DFT results

- AlSiS3 (space group P-31m), on the lattice of InSiS3: DD-RSH-CAM calculated direct band gap 3.729 eV
- ordered In0.25Al0.75Sb (space group P3m1, no. 156): PBE0 calculated direct band gap 1.858 eV
- CaBiO2I (space group I4mm): HSE06 calculated direct band gap 3.159 eV, 50th-percentile optical transition energy 7.260 eV
- Mg3PbSe2Te2 (space group Amm2, no. 38): HSE06 calculated direct band gap 2.873 eV, direction-averaged hole mass m_h (harmonic mean) 0.733 m_e
- magnesium palladium oxide (Mg2PdO4) (space group Cmmm, no. 65): M06-SX calculated direct band gap 4.117 eV
- KAgCu2Br4 (space group I222): optB88-vdW calculated direct band gap 1.975 eV
- Ti2Sn3S10 (space group P-3m1): HISS calculated direct band gap 1.894 eV
- silicon phosphide (space group P-3m1, no. 164), +0.5% biaxial strain in the (0001) plane: r²SCAN50 calculated direct band gap 4.846 eV; vs lab value: unstrained SiP (Cmc21): band gap = 1.71 eV